Crystal; Symmetry; System; Functional; Result; experiment
CuMgSi; C2/m; -; r²SCAN; "ħω_p (intraband, unscreened) 5.68 eV; unscreened plasma energy (minimum over polarisation directions) 5.00 eV; energy of the lowest-lying plasmon 15.94 eV; solar-weighted absorptance of an optically thick sample 41 %; VLT (10 nm film) 22 %; width of the photon-energy range with hyperbolic dispersion 0.00 eV"; -
Ga2Nb; Pnma; -; r²SCAN; "main component Vzz of the EFG tensor at Nb 1.24 ×10²¹ V/m²; (Vxx − Vyy)/Vzz at the Nb site 0.46; magnitude of e²qQ/h at the Nb site 9.61 MHz; highest pure quadrupole resonance frequency of niobium 1.57 MHz"; -
Ga2IrRhBa; P4/nmm; -; r²SCAN; "first-neighbor distance r(Rh–Ga) 2.52 angstrom; first-neighbor distance r(Ir–Ga) 2.55 angstrom; first-neighbor distance r(Ba–Rh) 3.32 angstrom"; -
PtMgSm; P-62m; -; r²SCAN; "Drude plasma frequency 3.49 eV; square root of the mean-square Fermi velocity 3.47 ×10⁵ m/s; bulk resistivity × electron mean free path 15.5 ×10⁻¹⁶ Ω m²; ωp,min 2.89 eV; largest principal plasma frequency 4.47 eV; ρλ along the most favorable axis 9.94 ×10⁻¹⁶ Ω m²"; -
CaLi2GeBr6; C2/c; -; r2SCAN+rVV10; "magnitude of e²qQ/h at the Ca site 0.466 MHz; highest pure quadrupole resonance frequency of calcium 0.100 MHz; main component Vzz of the EFG tensor at Ge -1.65 ×10²¹ V/m²; (Vxx − Vyy)/Vzz at the Ge site 0.84; magnitude of e²qQ/h at the Ge site 7.84 MHz; highest pure quadrupole resonance frequency of germanium 1.23 MHz"; -
Hf4ScSe8; R-3m; -; r²SCAN; "ħω_p (intraband, unscreened) 3.62 eV; unscreened plasma energy (minimum over polarisation directions) 2.53 eV; energy of the lowest-lying plasmon 19.35 eV; solar-weighted absorptance of an optically thick sample 64 %; VLT (10 nm film) 54 %; width of the photon-energy range with hyperbolic dispersion 0.27 eV"; -
Cu2SiS3; Fdd2; -; HSE06; "calculated lowest direct bandgap 2.15 eV; calculated fundamental gap including spin–orbit effects 2.14 eV"; Cu2SiS3 (Cc): band gap 2.56 eV (powder)
Pb2K2Te2S; C2/m; -; r2SCAN+rVV10; "hole eff. mass (14° from bc-plane normal) 0.20 m_e; m*h,b 0.87 m_e; hole mass 14° off the c-axis 2.6 m_e"; -
Ti4NbZn3; Pmmm; -; r²SCAN; "C11 185 GPa; C12 99.2 GPa; C13 77.9 GPa; C22 154 GPa; C23 114 GPa; C33 164 GPa"; -
LaSbP2; Cm; Mössbauer hyperfine parameters of 121Sb; r²SCAN; "isomer shift (IS) at the Sb site relative to InSb -1.85 mm/s; eQV_zz(Sb) 9.94 mm/s; main component Vzz of the EFG tensor at Sb -22.7 ×10²¹ V/m²; (Vxx − Vyy)/Vzz at the Sb site 0.41"; -
CuNaK4O2Se; P4/mmm; -; r2SCAN+rVV10; "main component Vzz of the EFG tensor at K -5.31 ×10²¹ V/m²; (Vxx − Vyy)/Vzz at the K site 0.27; magnitude of e²qQ/h at the K site 7.74 MHz; highest pure quadrupole resonance frequency of potassium 3.92 MHz; main component Vzz of the EFG tensor at Na -3.99 ×10²¹ V/m²; (Vxx − Vyy)/Vzz at the Na site 0.00"; -
C38H38O2; P-1; -; r2SCAN+rVV10; volume per atom 8.6 Å³/atom; -
GaAuMn2; P4/mmm; -; r²SCAN; "magnitude of e²qQ/h at the Ga site 20.1 MHz; highest pure quadrupole resonance frequency of gallium 10.0 MHz"; -
La5S6; C2/m; -; r2SCAN+rVV10; E_form -2.44 eV per atom; -
PtRhV2; P4/mmm; -; r²SCAN; "Im ε_inter at ħω = 0.5 eV 39; Im ε_inter at ħω = 0.75 eV 35; Im ε_inter at ħω = 1 eV 28; Im ε_inter at ħω = 1.25 eV 27; Im ε_inter at ħω = 1.5 eV 37; Im ε_inter at ħω = 2 eV 42"; -
Sn2Pt2TaLa; Pmn2_1; -; r²SCAN; "E above hull 44 meV/atom; cohesive energy per atom 5.80 eV per atom; mass density 11.2 g/cm³; ΔHf (incl. SOC) -0.834 eV per atom"; -